Simulation summary

Compound	Space group	Case	Theory	Remark	Maximum zone-center phonon frequency (no LO-TO splitting) [cm-1]	measured
ordered Hg₀.₅Zn₀.₅Se	R3m	-	PET-OMat-S (machine-learned potential)	without LO-TO splitting	194	-
AlB₃N₂P₂	P-6m2	-	DFT-LDA	without LO-TO splitting	1170	-
Au3Cd	Pm-3m	at 6 GPa	vdW-DF-C09	without LO-TO splitting	181	-
Pb₂HfTiO₆	P4mm	-	MACE-MPA-0 (machine-learned potential)	without LO-TO splitting	720	-
rubidium hexafluoroplatinate(IV)	P-3m1	-	GGA-PBE	without LO-TO splitting	550	-
ZnCdTa2O7	Imma	-	MACE-MPA-0 (machine-learned potential)	without LO-TO splitting	928	-
Ru4GeSi3	R3	+1.2% biaxial strain in the (11-20) plane	PET-MAD-S 1.6+D3(BJ) (machine-learned potential)	without LO-TO splitting	408	-
B₅NP₄	R3m	-	GFN1-xTB (tight binding)	without LO-TO splitting	929	-
Mg₂ZnO₃	I4/mmm	-	DFT-LDA	without LO-TO splitting	573	-
zinc-blende SiGe	F-43m	+1.12% shear strain between [110] and [001]	GFN1-xTB (tight binding)	without LO-TO splitting	335	Si0.5Ge0.5 (diamond-type random alloy, Fd-3m): highest zone-centre phonon = 490 cm⁻¹ (film, 300 K, Raman scattering)
Mg₆SeTe₅	Cmmm	-	r²SCAN	without LO-TO splitting	214	-
NaBiPI	R3m	-	DFT-LDA	without LO-TO splitting	268	-
Mg₄As₂S	P4/mmm	-	PET-OMat-S (machine-learned potential)	without LO-TO splitting	316	-
Co3GeSi4	R3	-	GFN1-xTB (tight binding)	without LO-TO splitting	363	-
In₂AlP₂As	Imm2	uniaxial [010] strain of -2%	GGA-PBEsol	without LO-TO splitting	426	-
Sc2CH2	I-4m2	-	r²SCAN	without LO-TO splitting	1662	-